Cu2AlGaO4 in P-3m1, trigonal | GW (G0W0@PBE) | computed direct gap E_g,dir 3.040 eV
chalcopyrite AgAlSe2 in I-42d, tetragonal, biaxially strained by -1.5% in the (110) plane | DFT-PBE | computed direct gap E_g,dir 1.151 eV; vs measured: unstrained AgAlSe2 (chalcopyrite, I-42d): band gap 2.55 eV
GeSnZr2O6 in P4/mmm, at 4 GPa | DFT-PBE | computed direct gap E_g,dir 1.635 eV
NaCuH2S2 in Pccm, orthorhombic, biaxially strained by -0.5% in the (010) plane | HSE03 | computed direct gap E_g,dir 2.782 eV
ZnSiO3 in R32, +2% biaxial strain in the (0001) plane | HSE06@PBE | computed direct gap E_g,dir 5.039 eV
MgCdSSe in Pmm2, orthorhombic, -3% (001) biaxial strain, out-of-plane dimension fixed | hybrid DFT (HSE06) | computed direct gap E_g,dir 2.870 eV
HfZr3O8 in P-4m2, +2.4% uniaxial strain along [110], other dimensions held | HSE06@PBE | computed direct gap E_g,dir 6.049 eV
10H-ZnS, P63mc (form 1) before relaxation | HSE06@PBE | computed direct gap E_g,dir 3.337 eV; vs measured: ZnS (sphalerite, F-43m): band gap 3.6 eV
Ge2Y2Te5 in P-3m1, trigonal | hybrid DFT (HSE06) | computed direct gap E_g,dir 1.324 eV
BiScO3 in R3c, rhombohedral | DFT (LDA) | computed direct gap E_g,dir 3.156 eV
wurtzite SiC | hybrid DFT (HSE06) | computed direct gap E_g,dir 5.119 eV; vs measured: SiC (3C, F-43m): smallest direct gap 6.0 eV (298 K)
SnC2Si9 in P3, trigonal, biaxially strained by +2% in the (0001) plane | DFT-PBEsol | computed direct gap E_g,dir 1.113 eV
Ga3Sc2AlPN5 in P3, trigonal, biaxially strained by +1.5% in the (11-20) plane | DFT-PBEsol | computed direct gap E_g,dir 2.279 eV
HfGeO4 in P-4m2, tetragonal | hybrid DFT (HSE06) | computed direct gap E_g,dir 2.652 eV
beta-GaS in P63/mmc, +1.5% uniaxial strain along [1-100], other dimensions held | HSE06@PBE | computed direct gap E_g,dir 2.381 eV; vs measured: unstrained GaS (P63/mmc): smallest direct gap 2.79 eV (powder, diffuse reflectance)
B6N5As in Cm, at 4 GPa | DFT (r2SCAN) | computed direct gap E_g,dir 1.505 eV